| compound | symmetry | system | method | remark | result | experimental value |
|---|---|---|---|---|---|---|
| ordered Zr0.5Ti0.5V2Si6 | P2 | applied [100]–[010] shear of +0.75% | MACE-MPA-0 (machine-learned potential) | - | ΔE vs. the undeformed cell 0.279 meV/atom; stress in shear 0.888 GPa | - |
| Ta-Ru compound TaRu | P4/mmm | +1.2% strain applied along the [100] axis | PET-OMAD-S (machine-learned potential) | - | volume 16 A^3/atom | unstrained TaRu (P4/mmm): volume 15.96 Å³/atom (diffraction) |
| ordered Ta0.5Nb0.5N | Amm2 | - | PBE | - | DOS near EF (about ±0.4 eV) 0.091 states/eV per atom | - |
| CuCo2O2S2 | Imma | +1% strain applied along the [001] axis | PBEsol | - | ΔE vs. the undeformed cell 0.323 meV/atom; uniaxial stress (tension positive) 0.993 GPa | - |
| Sr2RuNbO6 | P4/mmm | - | PET-OMat-S (machine-learned potential) | - | volume 13 A^3/atom | - |
| dolomite-type BaB2TiO6 | R-3 | - | HSEsol | - | theoretical energy gap 4.2 eV | - |
| Ni-Cu-In compound Ni3Cu3In2 | R-3m | - | PBEsol | doubtful: it includes the strain energy of another functional's geometry | ΔEf 0.0 eV per atom | - |
| Pt3S3Te2Se | - | isolated sheet | HSE06 | doubtful | electron affinity 3.7 eV | - |
| K2BiSbF12 | Cmmm | +3% strain applied along the [100] axis | r²SCAN | - | theoretical direct band gap 3.800 eV | - |
| CuSnO2 (copper tin oxide) | P4mm | (001) plane strained biaxially by +3%, remaining dimensions unchanged | LDA | doubtful | DOS near EF (about ±0.2 eV) 0.484 states/eV per atom; average band velocity magnitude at EF 3.002 10⁵ m/s | - |
| CaZnFe4O8 (calcium zinc iron oxide) | R3m | -3% strain applied along the [1-100] axis | SevenNet-0 (machine-learned potential) | - | volume 12 A^3/atom | - |
| ordered AlTa0.5Nb0.5N2O | P1 | biaxial ε∥ = -2%, (001) plane | PBE | doubtful | electron band mass 3.41 mₑ | - |
| CoWP (cobalt tungsten phosphide) | Pnma | at p = 12 GPa | PBE | - | volume 12 A^3/atom | - |
| ordered Ba0.75Sr0.25MoO4 | P1 | - | r²SCAN | - | maximum distance from Sr to its first-shell neighbors 2.689 Å | - |
| CrZr4NbN6 (chromium zirconium niobium nitride) | P-3m1 | same cell size and shape as CrTi4NbN6 | HSEsol | - | theoretical energy gap 0.0 eV | - |
| Mo2N (molybdenum nitride) | R-3m | - | PBE | - | DOS near EF (about ±0.2 eV) 0.568 states/eV per atom; average band velocity magnitude at EF 4.105 10⁵ m/s | - |
| Ta-Cu compound TaCu | P4/nmm | - | PET-OMat-S (machine-learned potential) | without LO-TO splitting | highest phonon wavenumber at q = 0 (without LO–TO splitting) 198 1/cm | - |
| wurtzite MgO | P6_3mc | - | SevenNet-l3i5 (machine-learned potential) | - | ΔEf -2.6 eV per atom | MgO (periclase, Fm-3m): formation enthalpy -601.7 kJ/mol (298 K, coarse crystals) |
| ordered MgSn0.5Ge0.5O3 | R3 | - | PBE | - | orientationally averaged effective hole mass (harmonic average) 1.981 mₑ | - |
| RbLiS (rubidium lithium sulfide) | P6_3/mmc | - | PET-OMAD-S+D3(BJ) (machine-learned potential) | - | ΔEf -1.3 eV per atom | - |
| Pb2CO2 | I-4m2 | - | MACE-MPA-0+D3(BJ) (machine-learned potential) | doubtful: the cell is unstable against strain in DFT | elastic stiffness coefficient c11 130.3 GPa; elastic stiffness coefficient c12 69.62 GPa; elastic stiffness coefficient c13 60.54 GPa; elastic stiffness coefficient c33 116.9 GPa; elastic stiffness coefficient c44 -373.7 GPa | - |
| HfTiAg | I4mm | -0.5% biaxial strain in the (100) plane | PET-MAD-S 1.6 (machine-learned potential) | - | volume 19 A^3/atom | - |
| ordered In0.25Ga0.625Al0.125N | P3m1 | (0001) plane strained biaxially by +1.6%, remaining dimensions unchanged | RPBE | - | theoretical energy gap 0.7 eV | - |
| ordered Zr0.8Hf0.2O2 | R-3m | at p = 8 GPa | SevenNet-l3i5 (machine-learned potential) | - | volume 11 A^3/atom | - |
| LuSbP | C2 | - | PBEsol | - | DOS near EF (about ±0.4 eV) 0.243 states/eV per atom | - |
| CsKAgBiBr6 | F-43m | biaxial ε∥ = +2.25%, (110) plane | PET-MAD-S 1.6 (machine-learned potential) | - | volume 37 A^3/atom | - |
| ScBa2TaO6 (scandium barium tantalum oxide) | Amm2 | same cell size and shape as ScPb2TaO6 | TPSS | doubtful | electron band mass 0.54 mₑ | - |
| weberite-type Na2CuCrF7 | Imma | - | PBE+U | - | net magnetization 0.2 Bohr magnetons per atom | - |
| Zn-Al compound ZnAl | Pm-3m | same cell size and shape as ZnRh | r²SCAN | - | DOS near EF (about ±0.2 eV) 0.298 states/eV per atom; average band velocity magnitude at EF 16.74 10⁵ m/s; elastic stiffness coefficient c11 105.2 GPa; elastic stiffness coefficient c12 163.7 GPa; elastic stiffness coefficient c44 60.64 GPa | - |
| Nd2ZnTiO6 (neodymium zinc titanium oxide) | P4/mmm | - | rigid-ion Morse (force field) | without LO-TO splitting | highest phonon wavenumber at q = 0 (without LO–TO splitting) 759 1/cm | - |
| HfGeO4 | Cmmm | (001) plane strained biaxially by +2%, remaining dimensions unchanged | HSE06@PBE | - | theoretical direct band gap 3.368 eV | - |
| HfSiO4 | Cmc2_1 | - | r2SCAN0 | - | theoretical energy gap 7.4 eV | HfSiO4 (amorphous): band gap 6.0 eV |